Calculated properties

Measurements on CsCdBr3 (P63/mmc) find a shear modulus of 7.7 GPa (G66, approximate). Within PBEsol, cubic perovskite CsCdBr3 [Pm-3m] is found to have a G_VRH of 13.65 GPa, a Young's modulus (Voigt–Reuss–Hill average) of 35.52 GPa, a single-crystal elastic constant C11 of 54.39 GPa, a single-crystal elastic constant C12 of 17.45 GPa and a single-crystal elastic constant C44 of 11.13 GPa.

Y3AlO6 [Cm] was studied in MACE-MPA-0+D3(BJ) (machine-learned potential), where its G_VRH equals 39.47 GPa, its Young's modulus (Voigt–Reuss–Hill average) equals 100.7 GPa, its isotropic Poisson ratio (VRH) equals 0.276, its polycrystalline longitudinal elastic wave velocity vl equals 5.319 km s⁻¹, its transverse elastic wave velocity in the polycrystal equals 2.959 km s⁻¹ and its ΘD (elastic) equals 403.7 K.

ordered Sn0.1Si0.4Ge0.5 [R3m] was studied in MACE-MPA-0 (machine-learned potential), where its G_VRH equals 36.82 GPa, its Young's modulus (Voigt–Reuss–Hill average) equals 94.74 GPa, its single-crystal elastic constant C11 equals 126.9 GPa, its single-crystal elastic constant C12 equals 48.72 GPa, its single-crystal elastic constant C13 equals 42.94 GPa and its single-crystal elastic constant C33 equals 142.8 GPa.

Within PET-MAD-S 1.6 (machine-learned potential), Al5P2As3 [Imm2] is found to have a G_VRH of 42.87 GPa, a Young's modulus (Voigt–Reuss–Hill average) of 107.3 GPa, an isotropic Poisson ratio (VRH) of 0.252, a hardness (Vickers, empirical estimate) of 6.474 GPa, a polycrystalline longitudinal elastic wave velocity vl of 6.363 km s⁻¹ and a transverse elastic wave velocity in the polycrystal of 3.665 km s⁻¹.

Li2TaNbO6 [Pmm2] was studied in PBEsol, where its G_VRH equals 70.32 GPa, its Young's modulus (Voigt–Reuss–Hill average) equals 181.1 GPa, its isotropic Poisson ratio (VRH) equals 0.288, its polycrystalline longitudinal elastic wave velocity vl equals 6.761 km s⁻¹ and its transverse elastic wave velocity in the polycrystal equals 3.690 km s⁻¹.

Li6PAs [P4/mmm] was studied in PET-OMAD-S (machine-learned potential), where its G_VRH equals 15.74 GPa, its Young's modulus (Voigt–Reuss–Hill average) equals 41.23 GPa, its single-crystal elastic constant C11 equals 55.27 GPa, its single-crystal elastic constant C12 equals 29.45 GPa, its single-crystal elastic constant C13 equals 26.27 GPa and its single-crystal elastic constant C33 equals 50.61 GPa.

In experiments on PbZr0.5Ti0.5O3 (alloy), the shear modulus is 30 GPa (ceramic, sample possibly porous). Within MACE-MPA-0 (machine-learned potential), Pb2ZrTiO6 [Pmm2] (remark: doubtful: the cell is unstable against strain in DFT) is found to have a G_VRH of 24.03 GPa, a Young's modulus (Voigt–Reuss–Hill average) of 64.04 GPa, an isotropic Poisson ratio (VRH) of 0.332, a polycrystalline longitudinal elastic wave velocity vl of 3.614 km s⁻¹, a transverse elastic wave velocity in the polycrystal of 1.812 km s⁻¹ and a ΘD (elastic) of 246.8 K.

In the lab, HfO2 (P21/c) shows a shear modulus of 109.2 GPa (powder, sonic resonance at room temperature). In the lab, HfO2 (phase not stated) shows a Young's modulus of 220 GPa and a Poisson's ratio of 0.25 (bulk value). anatase HfO2 [I41/amd] was studied in MACE-MPA-0 (machine-learned potential), where its G_VRH equals 45.59 GPa, its Young's modulus (Voigt–Reuss–Hill average) equals 125.2 GPa, its energy relative to the P21/c phase equals 4.67 meV atom⁻¹, its isotropic Poisson ratio (VRH) equals 0.373, its polycrystalline longitudinal elastic wave velocity vl equals 5.253 km s⁻¹ and its transverse elastic wave velocity in the polycrystal equals 2.361 km s⁻¹.

Within MACE-MPA-0 (machine-learned potential), FeAl2B6 [C2/m] is found to have a G_VRH of 85.01 GPa and a Young's modulus (Voigt–Reuss–Hill average) of 228.6 GPa.

Within PET-OMat-S (machine-learned potential), Sn2CdSeTe2 [P21/m] is found to have a G_VRH of 12.89 GPa and a Young's modulus (Voigt–Reuss–Hill average) of 34.43 GPa.

Within GFN1-xTB (tight binding), InGa2ScN4 [P-42m] is found to have a G_VRH of 33.38 GPa, a Young's modulus (Voigt–Reuss–Hill average) of 88.88 GPa, a single-crystal elastic constant C11 of 132.8 GPa, a single-crystal elastic constant C12 of 80.56 GPa, a single-crystal elastic constant C13 of 62.31 GPa and a single-crystal elastic constant C33 of 119.2 GPa.

Within MACE-MPA-0 (machine-learned potential), MgSiTa2O8 [P2] is found to have a G_VRH of 90.50 GPa, a Young's modulus (Voigt–Reuss–Hill average) of 233.6 GPa, an isotropic Poisson ratio (VRH) of 0.290, a polycrystalline longitudinal elastic wave velocity vl of 6.527 km s⁻¹, a transverse elastic wave velocity in the polycrystal of 3.547 km s⁻¹ and a ΘD (elastic) of 539.2 K.

ordered Sc0.5Ga0.5N [P3m1] (at 5 GPa) was studied in PET-OMat-S (machine-learned potential), where its G_VRH equals 56.98 GPa, its Young's modulus (Voigt–Reuss–Hill average) equals 153.2 GPa, its single-crystal elastic constant C11 equals 256.6 GPa, its single-crystal elastic constant C12 equals 124.0 GPa, its single-crystal elastic constant C13 equals 128.8 GPa and its single-crystal elastic constant C33 equals 203.5 GPa.

Sc3InAlN5 [C2/m] was studied in PET-OMat-S (machine-learned potential), where its G_VRH equals 124.9 GPa, its Young's modulus (Voigt–Reuss–Hill average) equals 309.6 GPa, its max. Γ phonon freq. (computed cell) equals 649.6 cm^-1, its energy per atom referenced to the Imm2 atomic arrangement equals -14.56 meV atom⁻¹, its isotropic Poisson ratio (VRH) equals 0.239 and its polycrystalline longitudinal elastic wave velocity vl equals 8.432 km s⁻¹.

Within PBE, Mg2ZrHfO6 [P4/mmm] is found to have a G_VRH of 72.75 GPa, a Young's modulus (Voigt–Reuss–Hill average) of 190.0 GPa, a single-crystal elastic constant C11 of 255.6 GPa, a single-crystal elastic constant C12 of 160.4 GPa and a single-crystal elastic constant C13 of 74.21 GPa.

Measurements on unstrained ZnSe (F-43m) find a shear modulus of 28.5 GPa (polycrystal) and a Young's modulus of 70.3 GPa. Within PET-OMat-S (machine-learned potential), ZnSe [P63mc] (on the lattice of ZnS) is found to have a G_VRH of 22.61 GPa, a Young's modulus (Voigt–Reuss–Hill average) of 63.47 GPa, a single-crystal elastic constant C11 of 140.6 GPa, a single-crystal elastic constant C12 of 102.0 GPa, a single-crystal elastic constant C13 of 82.73 GPa and a single-crystal elastic constant C33 of 171.9 GPa.

Within PET-OMat-S (machine-learned potential), NbSiAs [P4/nmm] is found to have a G_VRH of 94.77 GPa, a Young's modulus (Voigt–Reuss–Hill average) of 235.8 GPa, a single-crystal elastic constant C11 of 262.5 GPa, a single-crystal elastic constant C12 of 103.5 GPa, a single-crystal elastic constant C13 of 89.11 GPa and a single-crystal elastic constant C33 of 292.4 GPa.

Within MACE-MPA-0 (machine-learned potential), MgZr4O8 [R-3m] is found to have a G_VRH of 42.28 GPa, a Young's modulus (Voigt–Reuss–Hill average) of 111.7 GPa, a single-crystal elastic constant C11 of 214.8 GPa, a single-crystal elastic constant C12 of 92.93 GPa, a single-crystal elastic constant C13 of 50.47 GPa and a single-crystal elastic constant C33 of 149.2 GPa.

When ZnS (P63mc) is measured, the shear modulus is 33.3 GPa (single crystal), the Young's modulus is 87.3 GPa (single crystal), the C11 is 122 GPa (single crystal, ultrasonic), the C12 is 59 GPa (single crystal, ultrasonic) and the C13 is 50.9 GPa. Within LDA, wurtzite ZnS is found to have a G_VRH of 34.45 GPa, a Young's modulus (Voigt–Reuss–Hill average) of 90.64 GPa, a single-crystal elastic constant C11 of 129.4 GPa, a single-crystal elastic constant C12 of 62.05 GPa and a single-crystal elastic constant C13 of 50.23 GPa.

Within PET-OMAD-S (machine-learned potential), La2Pt3Pd3 [P-4m2] is found to have a G_VRH of 91.05 GPa, a Young's modulus (Voigt–Reuss–Hill average) of 224.3 GPa, a single-crystal elastic constant C11 of 205.6 GPa, a single-crystal elastic constant C12 of 106.5 GPa, a single-crystal elastic constant C13 of 105.3 GPa and a single-crystal elastic constant C33 of 208.9 GPa.

Within SevenNet-0 (machine-learned potential), In3Cu5O4 [C2/m] is found to have a G_VRH of 9.95 GPa and a Young's modulus (Voigt–Reuss–Hill average) of 28.34 GPa.

Within PBE, ordered Mg0.5Zn0.5O [P3m1] is found to have a G_VRH of 44.42 GPa, a Young's modulus (Voigt–Reuss–Hill average) of 118.9 GPa, an energy relative to the Cm phase of 1.44 meV atom⁻¹, a transverse elastic wave velocity in the polycrystal of 3.286 km s⁻¹ and a ΘD (elastic) of 476.0 K.

Within PET-OMAD-S (machine-learned potential), Ti2HfCN2 [P3m1] is found to have a G_VRH of 167.3 GPa, a Young's modulus (Voigt–Reuss–Hill average) of 410.4 GPa, a single-crystal elastic constant C11 of 462.4 GPa, a single-crystal elastic constant C12 of 131.1 GPa, a single-crystal elastic constant C13 of 156.2 GPa and a single-crystal elastic constant C33 of 434.6 GPa.

Ba3ZnP2Te [P4/mmm] was studied in MACE-MPA-0 (machine-learned potential), where its G_VRH equals 17.41 GPa, its Young's modulus (Voigt–Reuss–Hill average) equals 44.61 GPa, its single-crystal elastic constant C11 equals 62.30 GPa, its single-crystal elastic constant C12 equals 33.46 GPa, its single-crystal elastic constant C13 equals 11.99 GPa and its single-crystal elastic constant C33 equals 68.01 GPa.

Within r2SCAN, SrB6 [Pm-3m] (on the lattice of LaB6) is found to have a G_VRH of 126.3 GPa, a Young's modulus (Voigt–Reuss–Hill average) of 303.5 GPa, a single-crystal elastic constant C11 of 465.6 GPa, a single-crystal elastic constant C12 of 21.06 GPa, a single-crystal elastic constant C44 of 84.92 GPa and an isotropic Poisson ratio (VRH) of 0.201.

MgGeN2 [R3m] was studied in PBEsol, where its G_VRH equals 69.98 GPa, its Young's modulus (Voigt–Reuss–Hill average) equals 179.8 GPa, its single-crystal elastic constant C11 equals 261.2 GPa, its single-crystal elastic constant C12 equals 94.07 GPa and its single-crystal elastic constant C13 equals 59.95 GPa.

MnFe [Pm-3m] was studied in MEAM (force field), where its G_VRH equals 73.11 GPa, its Young's modulus (Voigt–Reuss–Hill average) equals 189.5 GPa, its single-crystal elastic constant C11 equals 210.1 GPa, its single-crystal elastic constant C12 equals 127.4 GPa, its single-crystal elastic constant C44 equals 107.0 GPa and its isotropic Poisson ratio (VRH) equals 0.296.

RuCuAl [I4mm] was studied in PET-OMat-S (machine-learned potential), where its G_VRH equals 52.95 GPa, its Young's modulus (Voigt–Reuss–Hill average) equals 143.3 GPa, its single-crystal elastic constant C11 equals 182.8 GPa, its single-crystal elastic constant C12 equals 151.5 GPa, its single-crystal elastic constant C13 equals 148.8 GPa and its single-crystal elastic constant C33 equals 199.5 GPa.

TaSiC2 [R3m] was studied in PET-MAD-S 1.6 (machine-learned potential), where its G_VRH equals 107.2 GPa, its Young's modulus (Voigt–Reuss–Hill average) equals 274.3 GPa, its single-crystal elastic constant C11 equals 370.7 GPa, its single-crystal elastic constant C12 equals 91.30 GPa, its single-crystal elastic constant C13 equals 134.1 GPa and its single-crystal elastic constant C33 equals 413.0 GPa.

ordered Sc0.5Al0.5N [P4/mmm] was studied in PBE, where its G_VRH equals 166.2 GPa, its Young's modulus (Voigt–Reuss–Hill average) equals 395.8 GPa, its single-crystal elastic constant C11 equals 462.1 GPa, its single-crystal elastic constant C12 equals 50.79 GPa and its single-crystal elastic constant C13 equals 130.7 GPa.

In3AlSbAs3 [Pmm2] was studied in PET-MAD-S 1.6 (machine-learned potential), where its G_VRH equals 24.94 GPa and its Young's modulus (Voigt–Reuss–Hill average) equals 64.80 GPa.

In2Ga2AlN5 [Imm2] was studied in MACE-MPA-0 (machine-learned potential), where its G_VRH equals 73.69 GPa and its Young's modulus (Voigt–Reuss–Hill average) equals 188.6 GPa.